Calculated properties

crystal; symmetry; functional; remark; formation energy [eV/atom]; experiment
Al4 As3 In2 N3; Cm; WC; -; -0.52; -
N2 Sn1 Zn1; P3m1; DFT-r2SCAN; doubtful: it includes the strain energy of another functional's geometry; 0.00; -
CsLiCoF4; P4/mmm; DFT-PBE; not the ground state; -2.23; -
Ca3 S1 Se2; P-6m2; PBE+D3; -; -2.19; -
NaBiO3; C2/m; SevenNet-0 (machine-learned potential); -; -1.18; -
Al4 Cu1 Ru1; Cmmm; SevenNet-l3i5 (machine-learned potential); -; -0.40; -
Mg4 S5 Zn1; C2/m; DFT-PBEsol; -; -1.34; -
O9 Ru2 Sr3 Ti1; Cmmm; DFT-PBE; -; -2.26; -
Ge2 Hf1 O8 Si1; Pm; DFT-r2SCAN; -; -2.47; -
HfNF; F-43m; DFT-PBE; -; -2.33; -
Si8C5Ge3; Cm; PET-OMat-S (machine-learned potential); -; 0.21; -
Fe1 Mn1 Ni3 Pd3; Pmmm; DFT-r2SCAN; -; -0.21; -
Ca1 O2 Sr1; P4/mmm; DFT-PBEsol; -; -2.90; -
As2 Pb1 Sn1; R3m; PBE+D3; -; 0.03; -
O6 Sc1 Y3; Cm; MACE-MPA-0 (machine-learned potential); -; -3.62; -
Cs2PbSnI6; P4/m; DFT-PBE; doubtful: it includes the strain energy of another functional's geometry; -1.14; -
Si2 Ti1 V1; Pmmm; DFT-PBEsol; doubtful: it includes the strain energy of another functional's geometry; -0.48; -
In6N5P; P3m1; PBE+D4; doubtful: it includes the strain energy of another functional's geometry; 0.02; -
ScPb2NbO6; Amm2; SevenNet-0+D3(BJ) (machine-learned potential); -; -2.34; -
N3 Ta5 V1; Cm; DFT-PBE; -; -0.91; -
NaSn2; I4/mmm; PBE+D3; -; -0.10; NaSn2 (C2/m): formation enthalpy = -62.75 kJ/mol, or -0.2168 eV/atom (298 K, acid solution calorimetry)
Au1 Co1 Cu2 Zn4; Pmmm; DFT-PBEsol; -; -0.10; -
BaFe2P2; I4/mmm; RPBE; -; -0.76; -
B12 Ge1 La1; P4/mmm; DFT-PBEsol; -; -0.10; -